Calculated properties

We ran HSE06 on SnGa2CaN4 (space group I-42m) and found that its computed smallest valence-to-conduction band separation at the same k-point is 2.23 eV and its computed Eg^SOC is 2.22 eV.
We ran HSE06 on BiYO3 (space group R3c) and found that its computed smallest valence-to-conduction band separation at the same k-point is 4.46 eV. When BiYO3 (defective fluorite-type cubic, Fm-3m) is measured, the smallest direct gap is 3.6 eV (film, spectroscopic ellipsometry and optical transmission).
We ran HSE06 on CaSO4·2H2O gypsum and found that its computed smallest valence-to-conduction band separation at the same k-point is 7.90 eV.
When orthorhombic calcium hafnate (space group Pnma) is calculated with HSE06, the computed smallest valence-to-conduction band separation at the same k-point is 6.15 eV, the density is 6.96 g/cm³ and the E_hull (compound itself excluded from the hull) is -34 meV/atom.
We ran HSE06 on ZnCa4O5 (space group C2/m) and found that its computed smallest valence-to-conduction band separation at the same k-point is 5.04 eV.
When AlYSe3 (space group Pm) is calculated with HSE06, the computed smallest valence-to-conduction band separation at the same k-point is 2.48 eV.
We ran r2SCANh on CuNbO3 (space group C2/m) and found that its computed smallest valence-to-conduction band separation at the same k-point is 2.04 eV and its density is 4.96 g/cm³. Experimentally, it has a smallest direct gap of 2.09 eV (powder, diffuse reflectance).
When digallium pentatelluride (Ga2Te5) (space group I4/m) is calculated with HSE06, the computed smallest valence-to-conduction band separation at the same k-point is 1.55 eV. In experiments on Ga2Te5 (I4/m), the smallest direct gap is 1.36 eV (film, optical absorption corrected for scattering).
We ran HSE06 on double perovskite ZnSr2TeO6 (space group I4/m) and found that its computed smallest valence-to-conduction band separation at the same k-point is 3.51 eV. In the lab, ZnSr2TeO6 (C2/m) shows a band gap of 4.14 eV (powder, 298 K, diffuse reflectance).
We ran HSE06 on Nd2Ti3O8Br2 (space group Pbcn) (remark: 4f levels left out) and found that its computed smallest valence-to-conduction band separation at the same k-point is 3.96 eV.
We ran HSE06 on P2-NaCoO2 (space group P63/mmc) and found that its computed smallest valence-to-conduction band separation at the same k-point is 4.16 eV.
When NaCsS (space group P4/nmm) is calculated with HSE06, the computed smallest valence-to-conduction band separation at the same k-point is 3.60 eV and the computed Eg^SOC is 3.45 eV.
We ran r2SCAN+U on V3Mg3CuNaO12 (space group C2/c) and found that its computed smallest valence-to-conduction band separation at the same k-point is 1.79 eV.
When GeSe2O6 (space group P21/c) is calculated with r2SCAN, the computed smallest valence-to-conduction band separation at the same k-point is 4.73 eV. When GeSe2O6 (P21/c) is measured, the band gap is 5.27 eV (powder, optical diffuse reflectance).
When Sb3O4F (space group P21/c) is calculated with HSE06, the computed smallest valence-to-conduction band separation at the same k-point is 3.99 eV.
We ran r2SCAN+rVV10 on Ga2SnTe (space group I-42d) and found that its computed smallest valence-to-conduction band separation at the same k-point is 0.38 eV.